Computed values

* monoclinic C3 Ta2 Tm2 (C2/m): DFT-r2SCAN (remark: 4f levels left out) calculated band gap 0.00 eV
* cubic Ge1 N1 Pr3 (Pm-3m): r2SCAN+rVV10 (remark: 4f levels left out) calculated band gap 0.00 eV
* Dy3GaS6 (Cmc21): DFT-HSE06 (remark: 4f levels left out) calculated band gap 3.01 eV; vs expt.: band gap = 2.8 eV (powder, optical absorption edge)
* monoclinic Na1 P2 (C2/m): DFT-HSE06 calculated band gap 1.41 eV
* SrGa2O4 (P63): DFT-HSE06 calculated band gap 4.80 eV; vs expt.: SrGa2O4 (phase not stated): optical gap = 4.7 eV (optical absorption)
* Ti3W (P21/m): DFT-r2SCAN calculated band gap 0.00 eV
* rhombohedral Ca1 Hg1 O2 (R-3m): DFT-HSE06 calculated band gap 3.81 eV
* tetragonal Br1 K1 O4 (I41/a): DFT-HSE06 calculated band gap 5.78 eV
* monoclinic S6 Sb3 Y1 (P21/m): DFT-HSE06 calculated band gap 1.56 eV
* orthorhombic As1 Ca1 Li1 (Pnma): DD-RSH-CAM with spin-orbit coupling calculated band gap 1.96 eV
* monoclinic Ba1 Hf1 O8 P2 (C2/m): DFT-HSE06 calculated band gap 6.75 eV
* orthorhombic Al1 Ga1 Mg1 S4 (Pnma): DFT-HSE06 calculated band gap 3.90 eV
* tetragonal Bi1 P4 Y5 (I4/m): DFT-HSE06 calculated band gap 0.00 eV
* AgCrF4 (P21/c): DFT-HSE06 calculated band gap 4.13 eV
* monoclinic Cu1 Si2 Zr2 (C2/m): DFT-r2SCAN calculated band gap 0.00 eV
* ZnGeAsP (I212121): DFT-HSE06 calculated band gap 1.63 eV
* TmBO3 (Ama2): DFT-HSE06 (remark: 4f levels left out) calculated band gap 6.41 eV
* monoclinic As1 Sb3 Sn2 Zn2 (C2): r2SCAN+rVV10 calculated band gap 0.13 eV
* rhombohedral Gd2 I2 Sn1 (R-3m): r2SCAN+rVV10 calculated band gap 0.18 eV
* monoclinic B1 La1 O6 W1 (P21): DFT-HSE06 calculated band gap 5.49 eV
* tetragonal Al1 Cu1 Ge1 Te4 (I-4): DFT-HSE06 calculated band gap 0.96 eV
* tetragonal Al4 Mn1 Se8 Zn1 (P-4): DFT-HSE06 calculated band gap 3.27 eV
* cubic B1 C4 N4 Na1 (Fd-3m): DFT-HSE06 calculated band gap 8.21 eV
* Li2Sn2Se3 (R-3m): DFT-HSE06 calculated band gap 0.75 eV
* K2CO3 (P63/mmc): DFT-HSE06 calculated band gap 5.23 eV
* monoclinic Ba3 Bi2 Nb1 O9 (C2/m): DFT-HSE06 calculated band gap 1.42 eV
* monoclinic B2 O5 Sr1 Zn1 (C2): PBE0 calculated band gap 6.22 eV
* trigonal Sb2 Sn1 Te3 (P-3m1): DFT-HSE06 calculated band gap 0.00 eV
* MgNb2O6 (P42/mnm): DFT-HSE06 calculated band gap 3.58 eV; vs expt.: MgNb2O6 (Pbcn): optical gap = 4.2 eV (single crystal, 15 K, optical absorption edge)
* orthorhombic Cr1 F1 O1 (Pmn21): r2SCAN+U calculated band gap 1.97 eV
* Mg4Te3S (Pmm2): DFT-HSE06 calculated band gap 2.65 eV
* hexagonal Be1 Na1 Sb1 (P63/mmc): an optimally tuned hybrid with spin-orbit coupling calculated band gap 1.49 eV